DFT results

ZnCuBa4 [P4/mmm], on the lattice of Ba4AgZn; HSE06 hybrid DFT; average DOS within approximately ±0.2 eV of the Fermi level: 1.072 states/eV per atom
ordered Rb0.5K0.5CdAs [P4mm]; WC; calculated Eg^dir: 0.204 eV
ordered SbScSe0.5S1.5Te [Cm]; r2SCAN+D3(BJ); formation energy: -1.10 eV atom⁻¹
SiC [Cm], at 3 GPa; r2SCAN meta-GGA (remark: without LO-TO splitting); highest Γ-point phonon frequency: 1052 cm^-1 [observed: SiC (3C (zinc blende), F-43m) at ambient pressure: highest zone-centre phonon = 797.5 cm⁻¹ (292 K, FTIR reflectance)]